First-principles data

compound & symmetry & functional & result & observed \\
\hline
Cu3TiTe4 & No. 215 & r2SCAN+rVV10 & density of states at the Fermi energy 0.86 per eV per atom & - \\
MnPdPtO6 & No. 163 & r2SCAN meta-GGA & B/G ratio 1.90; longitudinal wave velocity 6.77 km s⁻¹; transverse speed of sound 3.77 km s⁻¹; Debye velocity 4.19 km s⁻¹; TD 580 K; minimal lattice thermal conductivity (k_min) 1.7 W/mK & - \\
Pd2Te3 & No. 167 & r2SCAN+rVV10 & atomic volume 24.6 Å³ per atom & - \\
defect chalcopyrite MnGa2S4 & - & GW (G₀W₀@r2SCAN) & calculated bandgap energy 3.99 eV & band gap = 3.47 eV (single crystal, in the basal plane, spectroscopic ellipsometry) \\